compound & space group & system & method & remark & largest spin moment on one atom [μB] & experimental value \\
\hline
VTe2 (vanadium(IV) telluride) & - & sheet, cell parameters taken from CrTe2 & PBEsol & - & 0.891 & - \\
LiMnPO4 & P-421m & - & PBE+U & not the ground state & 4.061 & LiMnPO4 (Pnma): ordered moment 4.29 μB (for Mn) \\
VF2 & P42/mnm & - & PBE+U & - & 2.550 & - \\
monoclinic Sr2FeAl3O8 & P21 & - & r²SCAN & - & 4.020 & - \\
CoPd5Br2 & - & sheet, cell parameters taken from CoPd5I2 & HSE06 & - & 2.585 & - \\
L10 NiPt & P4/mmm & spins alternating (001) planes & PBE & - & 0.001 & Ni0.5Pt0.5 (alloy, Fm-3m): ordered moment 0.28 μB (for Ni, magnetic diffuse neutron scattering) \\
Rb2Ni2V4O13 & C2/m & - & PBE+U & - & 1.780 & - \\
Ni9Zn3B2C3 & P-62m & - & PBE & - & 0.000 & - \\
monoclinic SrVFeO4 & Cm & - & PBE+U & - & 4.130 & - \\
hexagonal Y4Co16B3C & P-6m2 & - & PBE & - & 1.660 & - \\
cubic LiMn4Co3O12 & Im-3 & - & r²SCAN & - & 3.310 & - \\
R-phase bismuth iron oxide & - & pressure: 3 GPa & PBEsol+U & - & 4.171 & BiFeO3 (R3c) at ambient pressure: ordered moment 3.75 μB (for Fe) \\